Simulation summary

- Cd2SnSiP4 [I-4]: WC hole mass (harmonic mean over directions) 0.257 m_e
- tetragonal MnCo$_{2}$Ga$_{3}$ [P4/mmm, #123], under 12 GPa pressure: PBEsol change in volume -5.753 %
- monoclinic W$_{6}$Si$_{3}$C$_{2}$N [P2, #3], under biaxial strain of -0.5% in the (001) plane: r²SCAN longest distance from C to its first shell of neighbours 2.198 Å
- rhombohedral PbIn$_{2}$SnO$_{6}$ [R$\bar{3}$, #148], under 6 GPa pressure: r²SCAN calculated smallest direct gap 2.250 eV
- Si4H8N2S2 [C2/c], -1% biaxial strain in the (100) plane: HSE06 calculated band gap 4.32 eV
- rhombohedral Pt$_{6}$Al$_{8}$Si [R$\bar{3}$, #148]: PET-MAD-S 1.6 (machine-learned potential) formation energy -1.01 eV/atom
- Bi4SeS [P-3m1]: LDA density of states within about 0.4 eV of the Fermi level 0.490 states/eV per atom
- hexagonal Y$_{3}$PdIn$_{5}$ [P$\bar{6}$2m, #189], +1.5% [1$\bar{1}$00] uniaxial strain: optPBE-vdW density of states within about 0.2 eV of the Fermi level 0.347 states/eV per atom
- hexagonal Ir$_{10}$CuPd [P$\bar{6}$m2, #187]: MACE-MPA-0 (machine-learned potential) volume 14.3 Å³/atom
- monoclinic Nb$_{2}$Hf$_{2}$S$_{7}$Te [Pm, #6]: rVV10 lowest optical phonon at the zone centre (negative if imaginary) 18.20 cm⁻¹
- trigonal V$_{2}$TeSe$_{6}$ [P$\bar{3}$1m, #162]: r²SCAN+D3(BJ) magnetic moment 0.25 μB/atom
- Cu2ZnSnS4 [I-4]: MACE-MPA-0 (machine-learned potential) volume 20.4 Å³/atom [measured: volume = 20.02 Å³/atom (293 K, diffraction)]
- CoAgAl5 [R3m]: PBEsol calculated band gap 0.00 eV
- orthorhombic In$_{3}$B$_{2}$SbAs$_{4}$ [Imm2, #44], -1.2% [100] uniaxial strain: PET-OMAD-S (machine-learned potential) energy relative to the unstrained cell 0.785 meV/atom, uniaxial stress, positive in tension -0.917 GPa
- cubic Mg$_{4}$La$_{4}$Al$_{3}$CdIn$_{4}$ [P$\bar{4}$3m, #215]: HSE06 density of states within about 0.4 eV of the Fermi level 0.427 states/eV per atom
- orthorhombic SrZrO$_{3}$ [Cmcm, #63], under 2.5 GPa pressure: PBEsol (remark: doubtful) hole mass (harmonic mean over directions) 1.798 m_e
- GaAl3N2P2 [P3m1]: PBEsol lowest optical phonon at the zone centre (negative if imaginary) 72.92 cm⁻¹
- tetragonal Sc$_{5}$Mn$_{4}$Pd [P4/mmm, #123]: MACE-MPA-0 (machine-learned potential) (remark: without LO-TO splitting) highest zone-center phonon 193 cm-1
- tetragonal Cu$_{9}$Hg$_{2}$Ge [P4/mmm, #123], with the lattice vectors of Cu$_{9}$Zn$_{2}$Ge: r²SCAN bulk modulus 222 GPa
- monoclinic MgAl$_{2}$Nb$_{6}$C$_{3}$ [Cm, #8], Cm configuration, 67% heteroatomic pairs: HSE06 calculated band gap 0.00 eV
- β-Al$_{2}$TiO$_{5}$ [Cmcm, #63], uniaxial strain ∥ [001]: +2%, transverse dimensions constant: r²SCAN calculated band gap 3.48 eV
- hexagonal CdZnSSe [P6$_{3}$mc, #186]: HSE06 calculated band gap 2.24 eV [measured: Cd0.5Zn0.5S0.5Se0.5 (wurtzite, P63mc): band gap = 2.43 eV (film, 300 K, optical transmission)]
- Ni5GaP [P4/mmm], on the lattice of Pd5GaP: PBEsol density of states within about 0.2 eV of the Fermi level 0.357 states/eV per atom, shear modulus (Hill average) 35.95 GPa, Young's modulus (Hill average) 82.22 GPa, elastic constant C11 89.08 GPa, elastic constant C12 30.64 GPa, elastic constant C13 7.93 GPa
- tetragonal Ge$_{9}$C [I$\bar{4}$, #82]: r²SCAN electron effective mass 0.04 m_e